Formula & Symmetry & System & Theory & Remark & Result & experiment \\
\hline
MoNbV$_2$Si$_4$ & Pmm2 & - & DFT (LDA) & - & average DOS within approximately ±0.2 eV of the Fermi level 0.613 states/eV per atom & - \\
K2AgIrCl6 & P-3m1 & - & SOGGA11 & - & average volume per atom 34 A^3/atom & - \\
Sn$_2$PtCdO$_6$ & Cmmm & pressure: 3 GPa & optB88-vdW & - & average DOS within approximately ±0.2 eV of the Fermi level 0.076 states/eV per atom & - \\
KNa4CuO2Se & P4/mmm & - & r2SCAN+rVV10 & - & effective mass of electrons 0.70 m0 & - \\
HfTiCoNi & Amm2 & - & DFT-r2SCAN & - & average volume per atom 15 A^3/atom & - \\
Ni$_4$AgNb & F$\bar{4}$3m & - & optPBE-vdW & without LO-TO splitting & highest optical phonon frequency at Γ 382 1/cm & - \\
SbRh$_3$ & Pm$\bar{3}$m & under biaxial strain of -1.2% in the (001) plane & DFT-PBEsol & - & average volume per atom 15 A^3/atom & - \\
Sc$_2$LaCs$_3$S$_6$ & Cm & - & PET-MAD-S 1.6+D3(BJ) (machine-learned potential) & - & incompressibility 47 GPa & - \\
LuSbO$_4$ & I4$_1$/a & at the lattice parameters of LaSbO$_4$ & DFT-PBEsol & without LO-TO splitting & highest optical phonon frequency at Γ 611 1/cm & - \\
Cu$_2$AuSiS$_4$ & I$\bar{4}$2m & - & PET-MAD-S 1.6 (machine-learned potential) & - & frequency of the lowest Γ-point optical mode (negative values denote imaginary frequencies) 28.21 1/cm & - \\
Zr7In & Fm-3m & - & DFT-PBEsol & - & frequency of the lowest Γ-point optical mode (negative values denote imaginary frequencies) 42.94 1/cm & - \\
MgCaAsCl & R$\bar{3}$m & - & DFT (LDA) & - & calculated minimum direct energy gap 2.278 eV & - \\
GaPtBa$_2$ & R3m & - & DFT-HSE06 & - & formation energy from the elements -0.7 eV per atom & - \\
HgNaSbS$_4$ & I$\bar{4}$ & - & DFT-HSE06 & - & calculated minimum direct energy gap 2.705 eV & - \\
PtPdAgMg & Pmmm & - & DFT-PBEsol & - & average volume per atom 15 A^3/atom & - \\
tetradymite (Bi2Te2S) & R-3m & - & DFT (LDA) & - & calculated bandgap 0.0 eV & band gap = 0.22 eV (polycrystal, from the Seebeck coefficient against temperature) \\